First-principles data

PBE+U predicts that IrOS (Cmmm) has an electronic DOS in a window of about ±0.2 eV centered on the Fermi energy of 0.585 states/eV per atom.
DFT-PBEsol gives TiCrN₂ (R-3m) (P = 6 GPa) an electronic DOS in a window of about ±0.2 eV centered on the Fermi energy of 0.321 states/eV per atom, a mean Fermi speed of 4.875 10⁵ m/s, a spin polarisation of the electronic states near the Fermi level of -30.98 % and a largest single-site spin moment (m_max) of 2.141 μB.
DFT-PBEsol gives LiSb₂ (Cmcm) ((100) in-plane biaxial strain of +0.75%) an electronic DOS in a window of about ±0.2 eV centered on the Fermi energy of 0.344 states/eV per atom.
DFT-PBE predicts that CoFe (P-6m2) (+2% strain along [0001], no Poisson relaxation) (remark: doubtful) has an electronic DOS in a window of about ±0.2 eV centered on the Fermi energy of 1.915 states/eV per atom, a mean Fermi speed of 2.396 10⁵ m/s, an E_strained − E_unstrained of 6.405 meV/atom and a uniaxial stress (tension positive) of 10.01 GPa.
DFT-PBEsol gives PtTeSe (P3m1) an electronic DOS in a window of about ±0.2 eV centered on the Fermi energy of 0.342 states/eV per atom and a mean Fermi speed of 5.457 10⁵ m/s.
rev-vdW-DF2 predicts that BeCu₂SiC₂ (P-6m2) has an electronic DOS in a window of about ±0.2 eV centered on the Fermi energy of 0.229 states/eV per atom.
DFT-PBE gives Pd6GeSi2 (P-6) (-2.25% uniaxial strain along [0001]) an electronic DOS in a window of about ±0.2 eV centered on the Fermi energy of 0.220 states/eV per atom, an E_strained − E_unstrained of 1.521 meV/atom and a uniaxial stress (tension positive) of -1.226 GPa.
rev-vdW-DF2 predicts that NaGaSeTe (R3m) (using the InGaSeTe cell parameters) has an electronic DOS in a window of about ±0.2 eV centered on the Fermi energy of 0.970 states/eV per atom and a mean Fermi speed of 2.754 10⁵ m/s.
DFT-PBEsol predicts that Fe₃CoB₄ (Pm) (under uniaxial strain of -1% in the [001] direction) has an electronic DOS in a window of about ±0.2 eV centered on the Fermi energy of 0.741 states/eV per atom, a spin polarisation of the electronic states near the Fermi level of -76.29 %, a largest single-site spin moment (m_max) of 1.155 μB, an E_strained − E_unstrained of 0.634 meV/atom and a uniaxial stress (tension positive) of -2.297 GPa.
DFT-PBE gives AgInSn (P3m1) (using the CuInSn cell parameters) an electronic DOS in a window of about ±0.2 eV centered on the Fermi energy of 0.351 states/eV per atom and a mean Fermi speed of 11.07 10⁵ m/s.
r²SCAN+rVV10 gives ZrMoN₂ (P-6m2) an electronic DOS in a window of about ±0.2 eV centered on the Fermi energy of 0.355 states/eV per atom and a mean Fermi speed of 2.498 10⁵ m/s.
DFT-PBE gives A15 V₃Pt (Pm-3n) an electronic DOS in a window of about ±0.2 eV centered on the Fermi energy of 1.392 states/eV per atom.
DFT-PBEsol predicts that In₂B₃As₂Sb₃ (Cm) has an electronic DOS in a window of about ±0.2 eV centered on the Fermi energy of 0.364 states/eV per atom.
PBEsol+D3(BJ) predicts that AuAg₂In (P-6m2) has an electronic DOS in a window of about ±0.2 eV centered on the Fermi energy of 0.234 states/eV per atom.
DFT-PBE predicts that ordered Hf₀.₆Zr₀.₄N (R-3m) (under uniaxial strain of +1.5% in the [010] direction) has an electronic DOS in a window of about ±0.2 eV centered on the Fermi energy of 0.319 states/eV per atom, an E_strained − E_unstrained of 2.874 meV/atom and a uniaxial stress (tension positive) of 5.389 GPa.
WC gives Hf2Ti2CN3 (Pmm2) an electronic DOS in a window of about ±0.2 eV centered on the Fermi energy of 0.363 states/eV per atom.
DFT-PBE gives RhCo (R-3m) an electronic DOS in a window of about ±0.2 eV centered on the Fermi energy of 1.407 states/eV per atom, a mean Fermi speed of 3.657 10⁵ m/s, a spin polarisation of the electronic states near the Fermi level of -27.44 % and a largest single-site spin moment (m_max) of 1.900 μB.
DFT-PBEsol gives NbSnC₂ (R3m) an electronic DOS in a window of about ±0.2 eV centered on the Fermi energy of 0.377 states/eV per atom, a mean Fermi speed of 4.360 10⁵ m/s, a ħω_p (directional average) of 3.821 eV, a free-carrier plasma energy in the ab plane of 3.392 eV, a Drude plasma energy ħω_p along the c axis of 4.561 eV and a (ρλ)_avg over directions of 17.99 10⁻¹⁶ Ω m².
DFT-PBEsol gives cubic SrRuO3 (Pm-3m) (at 10 GPa) an electronic DOS in a window of about ±0.2 eV centered on the Fermi energy of 0.599 states/eV per atom, a spin polarisation of the electronic states near the Fermi level of 8.49 % and a largest single-site spin moment (m_max) of 0.856 μB. When SrRuO3 (perovskite, Pnma) at ambient pressure is measured, the ordered moment is 1.4 μB (for Ru, neutron diffraction).
DFT-PBE predicts that TaNbVC2 (R3m) has an electronic DOS in a window of about ±0.2 eV centered on the Fermi energy of 0.399 states/eV per atom.
DFT-PBEsol gives Cr2AlNbSe6 (R3) (+1.5% biaxial strain in the (0001) plane) an electronic DOS in a window of about ±0.2 eV centered on the Fermi energy of 0.313 states/eV per atom, a spin polarisation of the electronic states near the Fermi level of -57.08 %, a largest single-site spin moment (m_max) of 2.689 μB, an E_strained − E_unstrained of 3.428 meV/atom and an average of the two in-plane principal stresses (tension taken as positive) of 1.889 GPa.
DFT-PBEsol predicts that NaCl-type LaS (P = 1 GPa) has an electronic DOS in a window of about ±0.2 eV centered on the Fermi energy of 0.532 states/eV per atom, a mean Fermi speed of 7.414 10⁵ m/s and a m.p. of 2638 K. Experiment gives LaS (Fm-3m) at ambient pressure a melting point of 2473 K (quoted from Samsonov's handbook).
rev-vdW-DF2 predicts that Ge₂SbGaTe₅ (P3m1) ((0001) in-plane biaxial strain of +1.5%) (remark: doubtful) has an electronic DOS in a window of about ±0.2 eV centered on the Fermi energy of 0.258 states/eV per atom.
TPSS predicts that SnSiGe2 (R-3m) has an electronic DOS in a window of about ±0.2 eV centered on the Fermi energy of 0.197 states/eV per atom.
DFT-PBE gives Rb₂AgTiF₆ (Fm-3m) (remark: doubtful: the average over energy may be far from the value at the Fermi level itself, and can even change the other way) an electronic DOS in a window of about ±0.2 eV centered on the Fermi energy of 0.778 states/eV per atom.
rev-vdW-DF2 predicts that MoPI (P-6m2) has an electronic DOS in a window of about ±0.2 eV centered on the Fermi energy of 0.835 states/eV per atom.
WC predicts that FeNiB (Ima2) ((001) in-plane biaxial strain of +1.2%) has an electronic DOS in a window of about ±0.2 eV centered on the Fermi energy of 0.772 states/eV per atom, a spin polarisation of the electronic states near the Fermi level of -32.99 % and a largest single-site spin moment (m_max) of 1.818 μB.
DFT-r2SCAN predicts that ThNi₂H₂ (P6/mmm) has an electronic DOS in a window of about ±0.2 eV centered on the Fermi energy of 0.517 states/eV per atom.
DFT-PBE gives PdCoO₂ delafossite (remark: doubtful) an electronic DOS in a window of about ±0.2 eV centered on the Fermi energy of 0.203 states/eV per atom.
DFT (LDA) gives VSe2 (R3m) an electronic DOS in a window of about ±0.2 eV centered on the Fermi energy of 0.940 states/eV per atom, a mean Fermi speed of 2.058 10⁵ m/s, a spin polarisation of the electronic states near the Fermi level of -11.48 % and a largest single-site spin moment (m_max) of 0.304 μB.
vdW-DF-C09 predicts that InB₃N₃Sb (Pmm2) has an electronic DOS in a window of about ±0.2 eV centered on the Fermi energy of 0.196 states/eV per atom.
DFT-r2SCAN predicts that ZnSiN₂ (P-6m2) has an electronic DOS in a window of about ±0.2 eV centered on the Fermi energy of 0.256 states/eV per atom and a mean Fermi speed of 5.262 10⁵ m/s.